| Crystal | Symmetry | System | Method | Result | experimental value |
|---|---|---|---|---|---|
| Sr2LaGaS5 | Pna2_1 | - | DFT (r2SCAN) | magnetic moment 0.00 μB/atom | - |
| In8P6S3 | Imm2 | (010) surface | r2SCAN+rVV10 | E_vac − E_VBM 5.50 eV | - |
| Ba2TiSiP4 | Cmc2_1 | - | DFT (r2SCAN) | mean atomic volume 26.9 A^3/atom | - |
| Cr2SiBi | P-1 | - | r2SCAN+rVV10 | magnetic moment 0.01 μB/atom | - |
| Cr2RuS5 | C2/c | - | r2SCAN+rVV10 | calculated bandgap 0.63 eV | - |
| Mg3CdTe4 | P-43m | - | r2SCAN+rVV10 | heat of formation -0.90 eV atom⁻¹ | - |
| zinc tellurite | R-3 | - | r2SCAN+rVV10 | mean atomic volume 14.6 A^3/atom | ZnTeO3 (Pbca): volume 14.46 Å³/atom (diffraction) |
| CdGaBiSe | R3m | - | r2SCAN+D4 | heat of formation -0.36 eV atom⁻¹ | - |